| Formula | Symmetry | System | Theory | Remark | Result | lab value |
|---|---|---|---|---|---|---|
| TiSiO4 | Cmmm | - | WC | without LO-TO splitting | highest Γ-point phonon frequency 848 1/cm | - |
| HfCl4 | P2/c | +2% uniaxial strain along [100], other dimensions held | PBE+D3(BJ) | - | energy difference ΔE with respect to the unstrained lattice 0.221 meV atom⁻¹; uniaxial stress (tension positive) 0.325 GPa | - |
| MnNbP2 | P-3m1 | at 3 GPa | rSCAN | - | calculated E_g 0.0 eV | - |
| Al2TaNbO8 | Cm | - | HSE06@PBE | - | calculated minimum direct energy gap 5.941 eV | - |
| PtNi4Si5 | P4/mmm | - | DFT-PBE | - | formation energy from the elements -0.2 eV atom⁻¹ | - |
| Cd2ZnCl6 | C2/m | -0.8% biaxial strain in the (010) plane | PBE+D3(BJ) | - | average electron effective mass 0.37 m_0 | - |
| D019 Ti3In | P63/mmc | - | SevenNet-l3i5 (machine-learned potential) | - | frequency of the lowest Γ-point optical mode (negative values denote imaginary frequencies) 72.87 1/cm | - |
| GeSiO4 | P321 | - | DFT (r2SCAN) | - | average electron effective mass 0.57 m_0 | - |
| In6Te2Se3S | Cm | - | MACE-MPA-0+D3(BJ) (machine-learned potential) | - | cell volume per atom 31 Å^3/atom | - |
| B3 AlAs | - | -0.75% uniaxial strain along [111] | GFN1-xTB (tight binding) | - | cell volume per atom 22 Å^3/atom | unstrained AlAs (F-43m): volume = 22.67 Å³/atom (diffraction) |
| NbN | I41md | - | PET-OMAD-S (machine-learned potential) | - | frequency of the lowest Γ-point optical mode (negative values denote imaginary frequencies) 187.8 1/cm | - |
| Pb2TiNbO6 | P4/mmm | -0.75% biaxial strain in the (001) plane | DFT-PBE | - | out-of-plane strain normal to (001) 0.577 % | - |
| Mo2Co | Fm-3m | at 3 GPa | SCAN | - | calculated E_g 0.0 eV | - |
| GeSiS2Se2 | P1 | P1 order with 58% unlike pairs | DFT (LDA) | doubtful | hole effective mass (harmonic mean over directions) 0.496 m_0 | - |
| ZrCuPb2 | P4/nmm | on the lattice of ZrCuSn2 | DFT-PBEsol | - | DOS near E_F (about ±0.2 eV) 0.497 states/eV per atom | - |
| PtNiSi | F-43m | -1.5% biaxial strain in the (110) plane | vdW-DF2 | - | calculated E_g 0.0 eV | unstrained PtNiSi (P-62m): band gap = 0 eV (metallic, no gap) |
| Sn3S4Se2 | P-3m1 | -0.75% biaxial strain in the (0001) plane | DFT (LDA) | - | calculated E_g 0.6 eV | - |
| magnesite (MgCO3) | - | - | DFT-PBE | - | calculated E_g 5.0 eV | - |
| In2SeS | Pm | - | PBE+D3(BJ) | - | shortest bond length from S to its first coordination sphere 2.540 angstrom; d_max from S to its first coordination shell 2.554 angstrom | - |
| Co3Sn2S2 | R-3m | spins ferromagnetic | PBE+D2 | - | DOS near E_F (about ±0.4 eV) 0.532 states/eV per atom; spin polarisation in the vicinity of the Fermi level 17.36 %; largest local magnetic moment (spin contribution) 0.308 μ_B | Co3Sn2S2 (rhombohedral shandite, R-3m): ordered moment = 0.3 μB (for Co, earlier transport measurements as cited) |
| ZnGeN2 | R3m | +2.25% shear strain between [11-20] and [1-100] | PBE0 | doubtful: the step to a band edge, which was taken from another method's bands, may not hold here | calculated minimum direct energy gap 0.901 eV | unstrained ZnGeN2 (Pna21): band gap = 3.4 eV (direct) |
| ZrScInC | P-6m2 | -3% biaxial strain in the (10-10) plane | DFT (r2SCAN) | doubtful | energy difference ΔE with respect to the unstrained lattice 26.85 meV atom⁻¹ | - |
| NbGeO4 | I-4m2 | - | DFT (r2SCAN) | - | DOS near E_F (about ±0.2 eV) 0.402 states/eV per atom | - |
| NbMoS4 | P-6m2 | +3% biaxial strain in the (0001) plane | GFN1-xTB (tight binding) | - | cell volume per atom 18 Å^3/atom | - |
| C | - | sheet | PET-OMAD-S (machine-learned potential) | without LO-TO splitting | highest Γ-point phonon frequency 1575 1/cm | - |
| Fe2Pt3Pd3 | P4mm | - | EAM (force field) | - | frequency of the lowest Γ-point optical mode (negative values denote imaginary frequencies) 88.86 1/cm | - |
| Ga3AlN4 | Amm2 | - | DFT (r2SCAN) | - | average electron effective mass 0.21 m_0 | - |
| TaNb2P3 | I4/mmm | - | DFT-PBE | doubtful: it includes the strain energy of another functional's geometry | formation energy from the elements -0.6 eV atom⁻¹ | - |
| HfNiSi2 | Pmn21 | +0.5% biaxial strain in the (001) plane | LDA (VWN) | - | DOS near E_F (about ±0.2 eV) 0.295 states/eV per atom | - |
| YAlN2 | P4/mmm | - | AM05 | - | hole effective mass (harmonic mean over directions) 0.201 m_0; G_H 140.6 GPa; isotropic Young's modulus in the Voigt–Reuss–Hill (VRH) scheme 335.3 GPa; elastic constant C11 372.5 GPa; elastic constant C12 68.00 GPa | - |
| MgGeN2 | P3m1 | +0.8% uniaxial strain along [0001] | PBE+D3 | - | calculated minimum direct energy gap 0.171 eV | MgGeN2 (Pna21): band gap = 4.28 eV (film, optical transmittance) |
| ScYN2 | P3m1 | on the lattice of ScInN2 | DFT-PBEsol | - | frequency of the lowest Γ-point optical mode (negative values denote imaginary frequencies) 151.5 1/cm; mean high-frequency relative permittivity 6.641; isotropically averaged refractive index n(λ → ∞) 2.577; optical birefringence (extraordinary minus ordinary) 0.053 | - |